formula, space group, case, functional, remark, result, lab value
LuCoC2, "Amm2, #38", -, PBE0, -, ΔEf -0.2 eV atom⁻¹, -
Ba3Zr2S7, "P4_2/mnm, #136", -, r²SCAN, -, length of lattice vector a 7.126 angstrom; unit-cell edge length c 25.462 angstrom, "a = 7.079, c = 25.437 Å (n=2 Ruddlesden-Popper, with octahedral rotation, single crystal, single-crystal X-ray diffraction)"
OsO4 (osmium tetroxide), "C2/c, #15", -, MS2, -, length of lattice vector a 9.597 angstrom; unit-cell parameter b 4.622 angstrom; unit-cell edge length c 8.761 angstrom; lattice angle β 116.45 °, -
B2 PdIn, -, -, HSEsol, -, length of lattice vector a 3.234 angstrom, a = 3.249 Å (B2)
CaFe2O4-type strontium indate, -, -, B3LYP, -, calculated minimum direct band gap 3.67 eV, "band gap 3.67 eV (orthorhombic, powder, diffuse reflectance)"
HgCl (mercurous chloride), "I4/mmm, #139", -, LDA, -, length of lattice vector a 4.287 angstrom; unit-cell edge length c 10.853 angstrom, "a = 4.46, c = 10.91 Å (HgCl type)"
Cs2AgVS4, Fddd, on the r2SCAN+rVV10 structure, HISS, -, calculated minimum direct band gap 2.96 eV, -
Cs2ZnGe3S8, "P2_1/c, #14", on the r2SCAN+rVV10 structure, CAM-B3LYP, it relaxed far from the starting structure, calculated E_gap 6.0 eV, Cs2ZnGe3S8 (phase not stated): band gap 3.32 eV
Ca3Al2Si3O12, "Ia-3d, #230", -, AM05, -, vL 9.02 km s⁻¹; vT 5.29 km s⁻¹; T_Debye 799 K, "longitudinal speed of sound 9.31 km/s (grossular (garnet)), transverse speed of sound 5.43 km/s (grossular, 298 K, Voigt-Reuss-Hill average), Debye temperature 816 K (single crystal, from elastic constants, mean sound speed from measured single-crystal elastic constants)"
chalcopyrite CdGeAs2, I-42d, -, r²SCAN0, -, V/N 25 Å3/atom, -
AlB2-type NbB2, P6/mmm, -, HSE, -, length of lattice vector a 3.085 angstrom; unit-cell edge length c 3.317 angstrom, "a = 3.09, c = 3.31 Å (C32)"
Mn2ZnAs2, "P-3m1, #164", -, revPBE, -, V/N 19 Å3/atom, volume 19.13 Å³/atom (diffraction)
K2FeGe3Se8, P21, -, MS2, -, net magnetic moment μ 0.0 μB/atom, -
C15 TaCo2, "Fd-3m, #227", -, "PET-OMATPES (a learned potential that was trained on r²SCAN), at its own relaxed structure and not DFT's", -, ΔEf -0.1 eV atom⁻¹, -
CsCl-type TiRu, -, -, r²SCAN+D3, -, length of lattice vector a 3.051 angstrom, a = 3.06 Å (CsCl type)
BaGa2Ge2O8, "P2_1/c, #14", -, HSEsol, "of the electrons alone, at long wavelengths", index of refraction 1.66; optical birefringence 0.0217, -
wurtzite magnesium telluride, -, -, r²SCAN, -, V/N 34 Å3/atom, volume 32.42 Å³/atom (diffraction)
α-ferric oxide, "R-3c, #167", -, r²SCAN, -, cohesive energy 5.26 eV atom⁻¹, "cohesive energy 2404.3 kJ/mol, or 4.9838 eV per atom (298.15 K, atomisation enthalpy at 298 K)"
orthorhombic beryllium silicon nitride, "Pna2_1, #33", on the r2SCAN structure, AFQMC, "in a supercell of 16 atoms, carried to the infinite crystal by the RPA", V/N 8 Å3/atom, volume 8.36 Å³/atom (diffraction)
CsCl-type TmCd, Pm-3m, -, BLYP, -, B0 54 GPa, -
AlV4S8, F-43m, -, r²SCANh, -, length of lattice vector a 9.825 angstrom, "a = 9.688 Å (single crystal, single-crystal X-ray diffraction)"
double perovskite tricalcium tungstate, -, -, "r²SCAN+rVV10, corrected for spin-orbit coupling", -, calculated minimum direct band gap 3.77 eV, -
NiSO4, Cmcm, -, r²SCAN+rVV10, -, cohesive energy 4.69 eV atom⁻¹, -
hcp dysprosium, "P6_3/mmc, #194", -, LAK, -, V/N 34 Å3/atom, volume 31.52 Å³/atom (diffraction)